Calculated properties

[PET-MAD-S 1.6 (machine-learned potential)] Mg2La2Pd (I4/mmm), -1.5% biaxial strain in the (001) plane (remark: without LO-TO splitting): highest Γ-point phonon frequency = 223 cm^-1
[r²SCAN] cubic PdTe₂ (palladium ditelluride) (No. 205): V/N = 24.7 Å3/atom [experiment: PdTe2 (P-3m1): volume 23.90 Å³/atom (113 K, diffraction)]
[optB88-vdW] tetragonal Rb₂NbSeCl₅ (No. 107): V/N = 28.3 Å3/atom
[PET-OMAD-S (machine-learned potential)] TaW2N3 (R32): E_form = -0.68 eV/atom
[GGA-PBEsol] Ca3SnSe4 (Pm-3m): calculated density = 4.472 g/cm^3, average nearest-neighbor distance = 2.953 Å, lattice parameter along the a axis = 5.906 Å, average distance between Sn and its 6 nearest neighbours = 2.953 Å, average distance between Ca and its 6 nearest neighbours = 2.953 Å
[r²SCAN] rhombohedral Pb₄SnS₄Se (No. 166), -1% biaxial strain in the (0001) plane: out-of-plane strain ε_⊥ for the (0001) orientation = 1.026 %
[GGA-PBEsol] tetragonal Ca₂Ag₃La (No. 123): bulk elastic modulus = 45 GPa
[DD-RSH-CAM] cubic cesium potassium antimonide: calculated band gap = 1.66 eV [experiment: band gap 1.0 eV (cubic, p-type photocathode)]
[MACE-MPA-0 (machine-learned potential)] orthorhombic MoNiGe (No. 62): Voigt–Reuss–Hill shear modulus = 64.74 GPa, polycrystalline Young's modulus (Hill) = 176.0 GPa, Poisson's ratio ν_H in the Hill approximation = 0.359, polycrystalline longitudinal sound velocity = 5.620 km/s, transverse wave speed c_T in a polycrystalline solid = 2.633 km/s, Debye temperature Θ_D from the average sound velocity = 370.9 K
[MS-PBEl] orthorhombic Nb₄Pt (No. 69): V/N = 17.2 Å3/atom
[HSE] Ga4Sn2TeS (I-4): calculated smallest valence-to-conduction band gap at the same k-point = 0.539 eV
[MACE-MPA-0 (machine-learned potential)] tetragonal SrMo₂Si₂C (No. 123): elastic constant C44 = 61.57 GPa, Poisson's ratio ν_H in the Hill approximation = 0.283, polycrystalline longitudinal sound velocity = 6.320 km/s, transverse wave speed c_T in a polycrystalline solid = 3.478 km/s, Debye temperature Θ_D from the average sound velocity = 450.7 K
[HSE] triclinic Au₂HPS₄ (No. 1), +2% biaxial strain in the (001) plane: calculated smallest valence-to-conduction band gap at the same k-point = 3.257 eV
[GGA-PBEsol] cubic Ca₂TiGeO₆ (No. 225): Voigt–Reuss–Hill shear modulus = 116.0 GPa, polycrystalline Young's modulus (Hill) = 289.9 GPa, elastic constant C11 = 349.5 GPa, elastic constant C12 = 114.8 GPa, elastic constant C44 = 115.1 GPa
[DFT-LDA] cubic RuGe (No. 221): Voigt–Reuss–Hill shear modulus = 86.80 GPa, polycrystalline Young's modulus (Hill) = 233.5 GPa, elastic constant C11 = 459.6 GPa, elastic constant C12 = 147.6 GPa, elastic constant C44 = 57.35 GPa, Poisson's ratio ν_H in the Hill approximation = 0.345
[AM05] orthorhombic Zr₄PdZn (No. 65) (remark: doubtful: it includes the strain energy of another functional's geometry): E_form = -0.32 eV/atom